Formula & Space group & System & measured & Method & Remark & Top optical phonon [cm⁻¹] \\
\hline
Bi2O3 & Fd-3m & - & - & CHGNet 0.3.0+D3(BJ) (machine-learned potential) & without LO-TO splitting & 576 \\
ordered MgSe0.25Te0.75 & P3m1 & -0.5% (0001) biaxial strain & - & DFT (PBE) & without LO-TO splitting & 296 \\
1T-SnSe2 & P-3m1 & +2.25% strain along [11-20], no Poisson relaxation & - & PBE+D3(BJ) & without LO-TO splitting & 235 \\
Ca2ZrSnO6 & P4/mmm & - & - & SevenNet-0 (machine-learned potential) & without LO-TO splitting & 796 \\
TiN & Fm-3m & at the lattice parameters of ZrN & - & PBE+D2 & without LO-TO splitting & 235 \\
CV2 & P-3m1 & - & - & r2SCAN meta-GGA & without LO-TO splitting & 684 \\
Li2ZrTeO6 & R3 & - & - & DFT (PBE) & without LO-TO splitting & 767 \\
D022 NbAl3 & I4/mmm & +3.6% uniaxial strain along [001] & - & SevenNet-0 (machine-learned potential) & without LO-TO splitting & 327 \\
HfSi & Cmmm & on the lattice of TiSi & - & r2SCAN meta-GGA & without LO-TO splitting & 405 \\
As2Se3 & - & free-standing 2D crystal, in-plane strain: +0.8%, biaxial & - & r2SCAN meta-GGA & doubtful: it relaxed to a cell whose proportions differ from the given one's by over 8%; without LO-TO splitting & 292 \\
orthorhombic SiSe2 & - & +1.5% (001) biaxial strain & unstrained SiSe2 (bulk chain structure of edge-sharing tetrahedra, Ibam): highest zone-centre phonon 515 cm⁻¹ (Raman) & DFT-LDA & doubtful: it relaxed to a cell whose proportions differ from the given one's by over 8%; without LO-TO splitting & 499 \\
MgSnN2 & R3m & - & - & AM05 & without LO-TO splitting & 654 \\